DFT results

| formula | symmetry | case | method | remark | volume [Å³/atom] | experiment |
|---|---|---|---|---|---|---|
| TlKIn2O2 | Cm | - | DFT (PBEsol) | - | 22 | - |
| Au₉CuAg₂ | Cmmm | - | EAM (force field) | - | 17 | - |
| Mg₅HgSSe₅ | R3 | - | hybrid DFT (HSE06) | - | 26 | - |
| Fe₇Si | I4/mmm | - | DFT-LDA | - | 10 | - |
| C₃₄H₄₂N₆NiS₄ | P-1 | at 1.5 GPa | BEEF-vdW | doubtful: the cell isn't fully relaxed | 10 | C34H42N6NiS4 (P-1) at ambient pressure: volume = 10.96 Å³/atom (296 K, diffraction) |
| Ti2Si2MoC5 | P3m1 | - | vdW-DF3-opt1 | - | 12 | - |
| B2 CoAl | Pm-3m | - | MS2 | - | 11 | - |
| In₆GaAs₆Sb | R3m | - | DFT (r2SCAN) | - | 29 | - |